GaCd₂CuTe₄ [I4̄2m, no. 121] / LDA / atomic volume 29 A^3/atom
InGa₆As₅Bi₂ [Imm2, no. 44] / PET-MAD-S 1.6 (machine-learned potential) / atomic volume 26 A^3/atom
Mo₂GeSe₆ [C2/m, no. 12] / r²SCAN+rVV10 / atomic volume 22 A^3/atom
HfNb2Cu [P4/mmm] / WC / atomic volume 17 A^3/atom
CsTaO3 [Pm-3m] / GGA-PBEsol / atomic volume 14 A^3/atom
calcium pyrotantalate [Fd3̄m, no. 227], +1% strain applied along the [110] axis / r²SCAN / atomic volume 13 A^3/atom; vs expt.: unstrained Ca2Ta2O7 (Fd-3m): volume = 12.67 Å³/atom (diffraction)
GaHg₂CuS₄ [Fmm2, no. 42] / SevenNet-l3i5 (machine-learned potential) / atomic volume 23 A^3/atom
rhombohedral sulfur [R3̄, no. 148] / PET-OMAD-S+D3(BJ) (machine-learned potential) / atomic volume 20 A^3/atom; vs expt.: volume = 23.56 Å³/atom (183 K, diffraction)
Ru2RhNiAl4 [P4mm] / HSE / atomic volume 13 A^3/atom
Rb3ReO4 [Imm2], +1.2% uniaxial strain along [001] / GGA-PBEsol / atomic volume 22 A^3/atom
CBr₃F₃Ge [C2/m, no. 12], pressurized to 3 GPa / PET-OMat-S+D3(BJ) (machine-learned potential) / atomic volume 20 A^3/atom
W₅Mo₄ [C2/m, no. 12], (001) in-plane biaxial strain of -2% / r²SCAN / atomic volume 15 A^3/atom